{"formula": "Sb2Se2Te", "sg": "R-3m", "xc": "rVV10", "atomic volume [Å^3/atom]": 30, "expt.": "Sb2Se2Te (R3m): volume 28.79 Å³/atom (diffraction)"}